We ran vdW-DF on antifluorite Na2S (Fm-3m) (-1% biaxial strain in the (001) plane) and found that its volume per atom is 24 Å3/atom. Measurements on unstrained Na2S (Fm-3m) find a volume of 23.39 Å³/atom (diffraction).
When Ta3Au (Fm-3m) is calculated with GGA-PBE, the volume per atom is 18 Å3/atom. Experimentally, Ta3Au (Pm-3n) has a volume of 17.78 Å³/atom (diffraction).
We ran GGA-PBEsol on Al$_2$PSb (P$\bar{4}$m2) (at 2 gigapascals) and found that its volume per atom is 24 Å3/atom.
When TiAgCu$_2$ (I$\bar{4}$m2) is calculated with PET-OMat-S (machine-learned potential), the volume per atom is 14 Å3/atom.